Computed values

Compound, Space group, System, Method, Remark, Result, experiment
Li₆Nb₂O₇, P1̄, -, HSE, -, net magnetic moment 0.0 μB/atom, -
Sm₃Ru₂Ga₃, Cmcm, (010) face, r²SCAN, -, adsorption energy of whole CH4 in r2SCAN -0.20 eV, -
HgBeS₂, I4̄2d, neutral sulfur-site vacancy, HSE, -, change of the net moment by a vacancy 0.00 μB, -
GaSnF₅, C2/c, -, r²SCAN, -, net magnetic moment 0.0 μB/atom, -
LiMgAlSe₃, P2₁, -, r²SCAN, -, formation energy -1.3 eV/atom, -
3C-SiC, -, -, the Wannier-Mott model (on r²SCAN's masses and permittivity), by the Wannier-Mott model, calculated binding energy of the exciton that the optical gap counts 0.07 eV, -
ζ′-Au₅Sn, -, -, GGA-PBEsol, -, formation energy -0.1 eV/atom, "formation enthalpy = -34.8 kJ/mol (ζ′, hcp)"
NaNb₆Te₈, P3̄, -, r²SCAN+rVV10, -, calculated band gap 0.0 eV, -
DyNiAl₂, Cmcm, -, r²SCAN, -, volume 18 Å³/atom, -
Y₄Cu₂AuSb₈, I4̄2m, -, r²SCAN+rVV10, -, net magnetic moment 0.0 μB/atom, -
Al₃₁RuO₄₈, R3, -, r²SCAN, -, bulk modulus 256 GPa, -
ZnGa₂O₄, Imma, -, "HSE06 (on a learned potential's structures, which DFT didn't relax again where its forces were small, with any size correction from that potential's own relaxations, and in HSE06's lattice)", -, "migration barrier for interstitial Cu along the easiest path, by HSE06 0.383 eV", -
Sc₃PtSi₃, Pnma, -, r²SCAN, -, formation energy -1.1 eV/atom, -
zinc-blende BePo, F-43m, (110) surface, RPBE, -, adsorption energy of H by RPBE 0.76 eV, -
MgSeO₄, Cmcm, (011) face, r²SCAN, -, surface energy 0.6 J/m2, -
ZnAl2Se4, I-4, -, HSE, -, formation energy -1.0 eV/atom, -
Ti₈Nb₂Os, C2/m, -, r²SCAN, -, formation energy -0.1 eV/atom, -
Ta₈B₁₁, Cmcm, -, r²SCAN, -, density 13.41 g/cm³; energy above competing phases 4 meV/atom; cohesive energy 7.75 eV/atom; states at Fermi level 0.25 per eV per atom, -
LaCoB, P4/nmm, -, r²SCAN+rVV10, -, largest atomic moment 0.08 μB; magnetisation 0.09 T; size of the spin polarisation at Fermi level 3 %, -
CuIn₃P₂Te₂, P4̄m2, -, HSE, -, calculated least direct gap 0.76 eV; calculated band gap with spin-orbit coupling 0.59 eV, -
SrMgF₄, Cmc2₁, -, r²SCAN+rVV10, -, density 3.98 g/cm³; energy above competing phases 16 meV/atom; cohesive energy 5.28 eV/atom, "SrMgF4 (Cmcm): density = 3.9 g/cm³ (X-ray density, X-ray powder diffraction)"
Cu₃In₂GaSe₆, C2, palladium-on-copper substitution, "r²SCAN, against HSE06's band edges", -, "defect's acceptor level, above the valence-band top 0.91 eV; defect's deepest level, from the nearer band edge 0.04 eV", -
Dy₅S₄, R3̄m, (101̄10) face, r²SCAN, "on (1 0 −1 10), with the saddle 0.11 eV below the gas", barrier to splitting gaseous H2 in r2SCAN 0 eV, -
α-BaHf(PO₄)₂, -, -, HSE, -, calculated band gap 6.8 eV, -
Sb8Se9S3, P-1, As on S's site, "the study of a defect (r²SCAN+rVV10, against HSE06's band edges)", -, "defect's formation energy in mid-gap, under the growth that favours it 0.49 eV", -
LaCuIn₅, P4/mmm, -, r²SCAN, -, net magnetic moment 0.0 μB/atom, -
Tl2Ti4O9, C2/m, -, "r²SCAN+rVV10 (on a learned potential's structures, which DFT didn't relax again where its forces were small, with any size correction from that potential's own relaxations)", -, migration barrier for O by vacancies in all three directions 3.26 eV, -
CuBS₂, I4̄2d, -, HSE, -, calculated least direct gap 2.74 eV; density 4.06 g/cm³, "band gap = 3.61 eV (powder, UV-Vis diffuse reflectance)"
CuPdTe₄, P2/m, (100) face, r²SCAN, -, work function 5.0 eV, -
TiNiIr₂, P4/mmm, -, r²SCAN, -, formation energy -0.7 eV/atom, -
La₃AlSn₃, Cmcm, -, r²SCAN, the magnetic order is undecided, net magnetic moment 0.1 μB/atom, -
Ga₂SnO₄, Ama2, (100) face, r²SCAN, -, ionization energy 6.7 eV, -